Calculated properties

We ran r2SCAN+rVV10 on trigonal MnSbTe₂I (#156) and found that its highest magnetic moment on any atom is 4.49 Bohr magnetons, its magnetic polarization J is 0.00 T and its E(lowest non-FM order) − E(FM) is -2 meV per magnetic atom.
We ran r2SCAN+rVV10, from the Fermi surface on Nd3ZrSb5 (P63/mcm) and found that its mean plasma energy ħω_p is 3.29 eV.
We ran r2SCAN+rVV10 on HgIn2Se2 (P63/mmc) and found that its heat of formation is -0.47 eV per atom.
When tetragonal PdNa₂H₂ (#139) is calculated with DFT-r2SCAN, the mean atomic volume is 14.1 Å3/atom.
When orthorhombic CuNaO (#63) is calculated with DFT-HSE06, the calculated band-gap energy is 2.41 eV.
When 4H-PbI2 (P63mc) is calculated with DFT-HSE06, the calculated band-gap energy is 2.94 eV. Experimentally, PbI2 (P63mc) has a band gap of 2.46 eV (nanostructure, 6 nm, band-edge photoluminescence peak wavelength).
When orthorhombic CuNaTe (#62) is calculated with DFT-r2SCAN, the calculated minimum vertical gap between the valence and conduction bands is 1.11 eV.
When trigonal Ta₂CaO₆ (#162) is calculated with DFT-r2SCAN, the magnetization M is 0.00 μB per atom.